Computed values

Calculations on InNTi$_2$ MAX phase (spin-orbit: if heavy) with r2SCAN meta-GGA yield a phonon-limited resistivity at 300 K along the best direction in r2SCAN, with any correction for spin-orbit coupling of 32.80 μΩ cm, a ratio of the highest to the lowest resistivity by direction in r2SCAN, with any correction for spin-orbit coupling of 1.09, a phonon-limited resistivity at 77 K by Ziman's formula in r2SCAN, with any correction for spin-orbit coupling of 2.90 μΩ cm, a rise of the phonon-limited resistivity with temperature at 300 K in r2SCAN, with any correction for spin-orbit coupling of 0.424 % per K, a Drude lifetime of the electrons at 300 K in r2SCAN, with any correction for spin-orbit coupling of 12.6 fs and a plasma energy in r2SCAN, with any correction for spin-orbit coupling of 3.40 eV.
Calculations on Al$_2$MgSi$_2$ (P$\bar{3}$m1) with r2SCAN meta-GGA yield a formation energy of -0.02 eV per atom.
Calculations on Zn2Si2As3P (C2) with r2SCAN+rVV10 yield a magnetic moment of 0.00 μB per atom.
Calculations on Cd$_3$MgSe$_4$ (P$\bar{4}$3m) with r2SCAN meta-GGA yield a lattice thermal conductivity along a at 300 K by the Boltzmann equation in r2SCAN of 5.31 W/(m K), a lattice thermal conductivity along b at 300 K by the Boltzmann equation in r2SCAN of 5.31 W/(m K), a lattice thermal conductivity along c at 300 K by the Boltzmann equation in r2SCAN of 5.31 W/(m K), a free path beyond which half of the heat is carried at 300 K by the Boltzmann equation in r2SCAN of 122.1 nm, a mean lattice thermal conductivity with one isotope of each element at 300 K by the Boltzmann equation in r2SCAN of 5.40 W/(m K) and a share of the heat-carrying phonons' scattering that is by four-phonon collisions at 300 K by the Boltzmann equation in r2SCAN of 24.0 %.
With DFT-LDA, we obtain for AlIn$_3$Sc$_4$ (P4/mmm) a magnetic moment of 0.00 μB per atom.
With HSE06 hybrid DFT, we obtain for O$_6$RuY$_3$ (R$\bar{3}$) a highest vibration at Γ, without the longitudinal shift, in HSE06 of 677 cm⁻¹, a strength of the strongest infrared line in HSE06 of 2910 km/mol per formula unit, a strength per volume of all the infrared lines in HSE06 of 67.41 km/mol per Å³, a share of the strongest infrared line in the strength of all, in HSE06 of 33 % and a frequency of the strongest infrared line in HSE06 of 399 cm⁻¹.
Calculations on cubic CdS (F$\bar{4}$3m) with r2SCAN meta-GGA yield a volume of 25.4 Å³ per atom. When CdS (F-43m) is measured, the volume is 24.81 Å³/atom (diffraction).
With HSE06 hybrid DFT, we obtain for chalcopyrite CuGaS$_2$ (I$\bar{4}$2d) a lattice thermal conductivity along a at 300 K by the Boltzmann equation in HSE06 of 9.05 W/(m K), a lattice thermal conductivity along b at 300 K by the Boltzmann equation in HSE06 of 9.05 W/(m K), a lattice thermal conductivity along c at 300 K by the Boltzmann equation in HSE06 of 10.15 W/(m K), a free path beyond which half of the heat is carried at 300 K by the Boltzmann equation in HSE06 of 190.8 nm, a mean lattice thermal conductivity with one isotope of each element at 300 K by the Boltzmann equation in HSE06 of 9.47 W/(m K) and a share of the heat-carrying phonons' scattering that is by four-phonon collisions at 300 K by the Boltzmann equation in HSE06 of 13.7 %. When it is measured, the thermal conductivity is 9.3 W/(m K) (295 K).
With r2SCAN+rVV10, we obtain for In$_2$S (P$\bar{3}$m1) a bulk modulus of 36 GPa.
With Meep, on r2SCAN, we obtain for N$_2$O$_3$Zr$_8$ (C2/m) a wire-grid extinction ratio at 365 nm of 27.3 dB and a wire-grid transmittance at 365 nm of 65 %.
With r2SCAN meta-GGA, we obtain for Rh$_3$Sr$_2$Zn (R$\bar{3}$m) a formation energy of -0.36 eV per atom.
With r2SCAN+rVV10, we obtain for GeSn$_3$Te$_4$ (R3m) a magnetic moment of 0.00 μB per atom.
With r2SCAN meta-GGA, we obtain for Ga$_2$SSi (I$\bar{4}$2d) a lattice thermal conductivity in its best direction at 300 K by the Boltzmann equation in r2SCAN of 13.38 W/(m K).
With r2SCAN+U, we obtain for CoO$_8$P$_2$Sn (P2$_1$/m) a free path beyond which half of the heat is carried at 300 K by the Boltzmann equation in r2SCAN+U of 48.5 nm, a share of the heat-carrying phonons' scattering that is by four-phonon collisions at 300 K by the Boltzmann equation in r2SCAN+U of 7.4 % and a share of the lattice thermal conductivity in r2SCAN+U at 300 K that is left in grains of 50 nm of 52.7 %.
With r2SCAN meta-GGA, we obtain for Ga$_3$LiP$_2$Se$_2$ (Fmm2) a density of 4.17 g/cm³ and a cohesive energy of 3.41 eV/atom.
Calculations on ScIrSb (F-43m) with Meep, on r2SCAN yield a wire-grid extinction ratio at 365 nm of 33.1 dB and a wire-grid transmittance at 365 nm of 64 %.
With r2SCAN meta-GGA, we obtain for a B$_3$Mo$_2$(131) slab (Cmcm) a surface energy of 1.72 J/m².
With r2SCAN meta-GGA, we obtain for GeLuPt (Pnma) a magnetic moment of 0.00 μB per atom.
With TASK, we obtain for Nb2O2(S2O5)(SO3)2 (Pc) a computed excess of the least direct gap over the band gap in TASK of 0.01 eV.
With HSE06 hybrid DFT, we obtain for ε-In$_2$S$_3$ a complexity factor of the electrons in HSE06 of 1, an electron mass in HSE06, in the lightest direction of 0.11 mₑ, an electron mass in HSE06, in the heaviest direction of 0.11 mₑ, a least vertical distance from the electrons' band to the next, near its edge, in HSE06 of 1.74 eV, an assured complexity factor of the electrons in HSE06 of 1 and an assured density-of-states mass of the electrons in HSE06 of 0.11 mₑ.
With Boltzmann equation in the hybrid HSE06, we obtain for spinel Fe$_2$GeO$_4$ (temperature: 300) a mean width of the phonons, as a share of their frequency, at 300 K by the Boltzmann equation in HSE06 of 1.87 % and a share of the lattice thermal conductivity that is tunnelling between modes at 300 K by the Boltzmann equation in HSE06 of 5.29 %.
Calculations on 1T-S$_2$Si (P$\bar{3}$m1) with r2SCAN meta-GGA yield a bulk modulus of 35 GPa.
Calculations on Ca$_3$Li$_4$ (I4/mmm) with vdW-DF-cx yield a volume of 29.6 Å³ per atom.
Calculations on Ba6NpO8 (Fm-3m) with r2SCAN meta-GGA (remark: the magnetic order is undecided) yield a magnetic moment of 0.00 μB per atom.